{"compound": "AlWMoTi3", "space_group": "I4/mmm, tetragonal", "method": "vdW-DF-C09", "density of states within about 0.4 eV of the Fermi level [states/eV per atom]": 1.015}
{"compound": "Hf4GeC3", "space_group": "Pm-3m, cubic", "method": "HSE06 hybrid DFT", "density of states within about 0.4 eV of the Fermi level [states/eV per atom]": 0.109}
{"compound": "PdMn2Nb3", "space_group": "P4/mmm, tetragonal", "method": "HSE06 hybrid DFT", "density of states within about 0.4 eV of the Fermi level [states/eV per atom]": 0.432}
{"compound": "AgCu3Sc4", "space_group": "Im-3m, cubic", "method": "WC", "density of states within about 0.4 eV of the Fermi level [states/eV per atom]": 0.872}
{"compound": "ordered Sn0.875Ge0.125", "space_group": "I-42m, tetragonal", "method": "DFT-LDA", "density of states within about 0.4 eV of the Fermi level [states/eV per atom]": 0.494, "highest zone-centre vibration of the computed cell [cm⁻¹]": 155.8}
{"compound": "W4Nb2Ta2B3C", "space_group": "Cm, monoclinic", "method": "r2SCAN meta-GGA", "density of states within about 0.4 eV of the Fermi level [states/eV per atom]": 0.366, "highest zone-centre vibration of the computed cell [cm⁻¹]": 745.7, "energy of mixing from TaNbW2C2 and TaNbW2B2 in the Pm structure [meV/atom]": -0.657}
{"compound": "YLu3Zr2P6", "space_group": "Amm2", "method": "LDA (VWN)", "density of states within about 0.4 eV of the Fermi level [states/eV per atom]": 0.277}
{"compound": "W5TiN6", "space_group": "P-6m2", "method": "DFT (PBEsol)", "density of states within about 0.4 eV of the Fermi level [states/eV per atom]": 0.435}
{"compound": "Zr2S", "space_group": "P-3m1, trigonal", "method": "r2SCAN+SOC", "density of states within about 0.4 eV of the Fermi level [states/eV per atom]": 0.435}
{"compound": "La2Rh4NiPtB2", "space_group": "I4/mmm", "method": "r2SCAN meta-GGA", "density of states within about 0.4 eV of the Fermi level [states/eV per atom]": 0.205, "highest zone-centre vibration of the computed cell [cm⁻¹]": 608.4, "energy of mixing from LaRh2PtB and LaRh2NiB in the P4/mmm structure [meV/atom]": -1.709}
{"compound": "NbTe2", "space_group": "P63/mmc, hexagonal", "method": "HSE06+D3(BJ)", "density of states within about 0.4 eV of the Fermi level [states/eV per atom]": 0.485}
{"compound": "CrV5", "space_group": "Cmmm, orthorhombic", "method": "HSE06 hybrid DFT", "remark": "doubtful: it relaxed to a cell whose proportions differ from the given one's by over 8%", "density of states within about 0.4 eV of the Fermi level [states/eV per atom]": 0.770}
{"compound": "Co3ScB2", "space_group": "P6/mmm, hexagonal", "method": "vdW-DF-cx", "density of states within about 0.4 eV of the Fermi level [states/eV per atom]": 0.619}
{"compound": "InTi3O", "space_group": "Pm-3m, cubic", "method": "r2SCAN meta-GGA", "density of states within about 0.4 eV of the Fermi level [states/eV per atom]": 0.789, "spin polarisation near the Fermi level [%]": 19.75, "largest spin moment on one atom [μB]": 0.686}
{"compound": "In2CdAu9", "space_group": "P-3m1, trigonal", "method": "PBEsol+SOC", "density of states within about 0.4 eV of the Fermi level [states/eV per atom]": 0.330}
{"compound": "Mn3V6Ti2Hf", "space_group": "Immm, orthorhombic", "method": "DFT (PBEsol)", "density of states within about 0.4 eV of the Fermi level [states/eV per atom]": 1.031}
{"compound": "MoHfGe", "space_group": "Pnma, orthorhombic", "system": "+1.5% axial strain along [010] at fixed cross-section", "method": "r2SCAN+D3(BJ)", "density of states within about 0.4 eV of the Fermi level [states/eV per atom]": 0.413, "energy relative to the unstrained cell [meV/atom]": 2.898, "uniaxial stress, positive in tension [GPa]": 3.662}
{"compound": "AuLa5", "space_group": "P4/mmm, tetragonal", "method": "rVV10", "density of states within about 0.4 eV of the Fermi level [states/eV per atom]": 1.467}
{"compound": "spinel V2ZnO4", "method": "DFT (PBEsol)", "remark": "not the ground state", "density of states within about 0.4 eV of the Fermi level [states/eV per atom]": 0.652, "spin polarisation near the Fermi level [%]": 72.02, "largest spin moment on one atom [μB]": 1.512, "experimental value": "ordered moment = 0.65 μB (for V, in the slightly tetragonal phase below 51 K, at 1.8 K, by neutron diffraction, on a powder)"}
{"compound": "Sn2Ta3Hf3", "space_group": "R32, rhombohedral", "method": "r2SCAN meta-GGA", "density of states within about 0.4 eV of the Fermi level [states/eV per atom]": 1.025, "highest zone-centre vibration of the computed cell [cm⁻¹]": 206.9}
{"compound": "Pt5Pd3B4", "space_group": "Cm, monoclinic", "method": "optPBE-vdW", "density of states within about 0.4 eV of the Fermi level [states/eV per atom]": 0.276, "energy of mixing from Pd2B and Pt2B in the Pnnm structure [meV/atom]": -23.08}
{"compound": "SnGe2Sb2Te6", "space_group": "R3m, rhombohedral", "system": "under 2 GPa pressure", "method": "rVV10", "density of states within about 0.4 eV of the Fermi level [states/eV per atom]": 0.267}
{"compound": "Ru6WNbSi4", "space_group": "I4/mmm, tetragonal", "system": "under 2 GPa pressure", "method": "HISS", "density of states within about 0.4 eV of the Fermi level [states/eV per atom]": 0.319}
{"compound": "Nb3SeS8", "space_group": "C2/m", "method": "HISS", "density of states within about 0.4 eV of the Fermi level [states/eV per atom]": 0.416}
{"compound": "ZnV5", "space_group": "Cmmm, orthorhombic", "method": "SCAN", "density of states within about 0.4 eV of the Fermi level [states/eV per atom]": 1.058}
{"compound": "SrCu2Al9", "space_group": "P6/mmm", "method": "DFT (PBEsol)", "density of states within about 0.4 eV of the Fermi level [states/eV per atom]": 0.407}
{"compound": "SbSe5", "space_group": "P2/m, monoclinic", "method": "DFT (PBEsol)", "density of states within about 0.4 eV of the Fermi level [states/eV per atom]": 0.326, "highest zone-centre vibration of the computed cell [cm⁻¹]": 205.5}
{"compound": "Ti2CoAl8", "space_group": "P4/mmm", "method": "HISS+SOC", "density of states within about 0.4 eV of the Fermi level [states/eV per atom]": 0.322}
{"compound": "Sn4RuMn", "space_group": "I422, tetragonal", "method": "HSE06 hybrid DFT", "density of states within about 0.4 eV of the Fermi level [states/eV per atom]": 0.379, "spin polarisation near the Fermi level [%]": -17.02, "highest zone-centre vibration of the computed cell [cm⁻¹]": 222.0, "largest spin moment on one atom [μB]": 4.029, "energy of mixing from MnSn2 and RuSn2 in the I4/mcm structure [meV/atom]": -29.56}
{"compound": "InLaSi2", "space_group": "P-3m1, trigonal", "method": "DFT (PBEsol)", "density of states within about 0.4 eV of the Fermi level [states/eV per atom]": 0.355}
{"compound": "Rh3As2", "space_group": "P-4m2, tetragonal", "method": "optPBE-vdW", "density of states within about 0.4 eV of the Fermi level [states/eV per atom]": 0.632}
{"compound": "AuLiAg6Pt4", "space_group": "I4/mmm, tetragonal", "method": "r2SCAN meta-GGA", "remark": "doubtful", "density of states within about 0.4 eV of the Fermi level [states/eV per atom]": 0.412}